Simulation summary

crystal & space group & system & functional & remark & result & observed \\
\hline
rock-salt NbC & Fm-3m & +0.8% biaxial strain in the (110) plane & MACE-MPA-0 (machine-learned potential) & - & elastic strain energy 2.688 meV atom⁻¹; mean in-plane stress (negative in compression) 4.655 GPa & - \\
CdSnO2 & Pmm2 & at 4 GPa & HISS & - & calculated bandgap energy 1.2 eV & - \\
niobium tungsten molybdenum selenide (Nb₂WMoSe₈) & Pmm2, No. 25 & - & PET-OMat-S (machine-learned potential) & doubtful: it includes the strain energy of another functional's geometry & formation energy -0.7 eV atom⁻¹ & - \\
Au₂CuGa intermetallic & P4/mmm, No. 123 & - & PET-OMat-S (machine-learned potential) & - & isotropic shear modulus μ (Hill approximation) 18.13 GPa; Young's modulus (Voigt–Reuss–Hill average) 51.62 GPa; single-crystal elastic constant C11 154.1 GPa; single-crystal elastic constant C12 78.90 GPa; single-crystal elastic constant C13 108.6 GPa; single-crystal elastic constant C33 115.0 GPa & - \\
C₁₈H₁₂N₂Se₂ & P1̄, No. 2 & - & rVV10 & - & atomic volume 11 A^3/atom & - \\
B3N2As & R32 & - & HSE06 & - & calculated bandgap energy 1.9 eV & - \\
indium gallium aluminum phosphide (InGa₂AlP₄) & I4̄, No. 82 & - & TASK & - & calculated Eg^dir 2.622 eV & - \\
Cd₃SnS₃Se & P4/mmm, No. 123 & - & r2SCAN & - & density 5.981 g cm⁻³; ⟨dNN⟩ 2.789 Å; length of lattice vector a 5.579 Å; lattice constant c 5.630 Å; avg. NN distance at the Sn site (6 neighbors) 2.798 Å & - \\
Ag2ZnSiS4 & I-4 & - & AM05 & - & calculated bandgap energy 1.8 eV & Ag2ZnSiS4 (Pc): optical gap 3.28 eV (at an unstated temperature, by diffuse reflectance spectroscopy) \\
CuInSn2O6 & R3 & - & LDA & - & average DOS within approximately ±0.2 eV of the Fermi level 0.737 states/eV per atom & - \\
titanium gallium nitride (Ti₃GaN₂) & P6₃/mmc, No. 194 & - & MACE-MPA-0 (machine-learned potential) & - & single-crystal elastic constant C44 125.9 GPa; isotropic Poisson ratio (VRH) 0.232; polycrystalline P-wave velocity 7.777 km s⁻¹; transverse sound velocity vt of the polycrystalline aggregate 4.593 km s⁻¹; elastic Debye temperature θD 662.7 K & - \\
rutile titanium dioxide & P4₂/mnm, No. 136 & - & r2SCAN & - & highest Gamma-point phonon wavenumber of the calculated cell 811.6 cm^-1 & - \\